compound  symmetry  system  measured  theory  remark  result
AlPt3Na  P6/mmm  under uniaxial strain of +2% in the [0001] direction  -  PBE  -  lattice parameter a 5.484 angstrom; c-axis length 6.803 angstrom; density 11.91 g cm⁻³; ⟨dNN⟩ 2.637 angstrom; d_min(Pt–first shell) 2.513 angstrom; first-shell Pt bond distance (max.) 2.513 angstrom
NbP  P6_3/mmc  starting model isostructural with NiAs  -  MACE-MPA-0 (machine-learned potential)  -  formation energy -0.95 eV per atom
CsGeBrI2  Pmm2  -  -  PET-MAD-S 1.6 (machine-learned potential)  without LO-TO splitting  maximum zone-center phonon frequency (no LO-TO splitting) 195 cm⁻¹
ZnCdMg2O4  P4/mmm  pressure: 12 GPa  -  PBEsol  -  volume 10.0 Å3/atom
Cu3NbSe2S2  Cmm2  -0.5% biaxial strain in the (001) plane  -  LDA  -  calculated band gap 1.42 eV
Zn2PI  R-3m  -  -  PBEsol  -  density of states within about 0.2 eV of the Fermi energy 0.247 states/eV per atom; ⟨vF⟩ 5.708 10⁵ m/s
Zr2Au  I4/mmm  -  a = 3.28, c = 11.6 Å (C11b)  PBE  -  density 9.873 g cm⁻³; ⟨dNN⟩ 2.996 angstrom; lattice parameter a 3.305 angstrom; c-axis length 11.68 angstrom; mean bond length between the Au site and its 12 nearest neighbours 3.099 angstrom
AlGa3B2N6  Cm  pressure: 8 GPa  -  PBEsol  -  first-shell N bond distance (max.) 2.024 angstrom; relative volume change -3.306 %
tetragonal SnK2Cl6  P4/mnc  (001) plane strained biaxially by +3.6%  unstrained SnK2Cl6 (P4/mnc): volume = 27.61 Å³/atom (diffraction)  PBE  -  volume 31.6 Å3/atom
PbGe  F-43m  -  -  revTPSS  without LO-TO splitting  maximum zone-center phonon frequency (no LO-TO splitting) 179 cm⁻¹
orthorhombic Ni2Ge  -  (001) plane strained biaxially by -2.25%  -  PBE  -  lattice parameter a 5.041 angstrom; b-axis length 3.749 angstrom; c-axis length 7.473 angstrom; density 8.937 g cm⁻³; ⟨dNN⟩ 2.378 angstrom; d_min(Ni–first shell) 2.370 angstrom
zinc-blende GaP  F-43m  -3% biaxial strain in the (001) plane, other dimensions held  -  GFN1-xTB (tight binding)  -  strain energy 21.01 meV/atom; avg. in-plane stress (+ = tension) -5.313 GPa
4H-SnS2  -  -  SnS2 (CdI2 type, P-3m1): smallest direct gap = 2.88 eV (single crystal, forbidden direct transitions, optical absorption)  HSE06@PBE  -  calculated direct gap Eg,dir 2.192 eV
Sc2O3  Pbcn  -  Sc2O3 (Ia-3): band gap = 6.0 eV (approximate)  HSE06+D3(BJ)-ATM  -  calculated band gap 5.44 eV
Zn2HgCdS4  Cm  (010) plane strained biaxially by -1.2%  -  PBE  -  CBM effective mass 0.11 mₑ
Zn3S2Te  I-4m2  -  -  r2SCAN+D3(BJ)  doubtful  direction-averaged hole mass mh (harmonic mean) 0.327 mₑ
InSbTeSe  Ima2  -  -  SevenNet-l3i5 (machine-learned potential)  -  volume 29.9 Å3/atom
TiW  Pm-3m  -1.2% uniaxial strain along [111]  -  EAM (force field)  without LO-TO splitting  maximum zone-center phonon frequency (no LO-TO splitting) 266 cm⁻¹
SnGeS3Se  P1  -  -  rSCAN  doubtful  direction-averaged hole mass mh (harmonic mean) 1.013 mₑ
Au3Bi2PS6  P-3m1  -  -  SevenNet-l3i5 (machine-learned potential)  -  formation energy 0.08 eV per atom
Ti2BiScO6  R3  -  -  r2SCAN+rVV10  -  volume 11.7 Å3/atom
HfTiMo2Si4  Pm  -  -  PBE  -  volume 15.2 Å3/atom
AlGaIn2O6  P-6m2  under uniaxial strain of +0.8% in the [0001] direction  -  PBEsol+D3(BJ)  doubtful  direction-averaged hole mass mh (harmonic mean) 1.892 mₑ
LaGeNO2  Pmma  -  -  MACE-MPA-0 (machine-learned potential)  -  volume 12.0 Å3/atom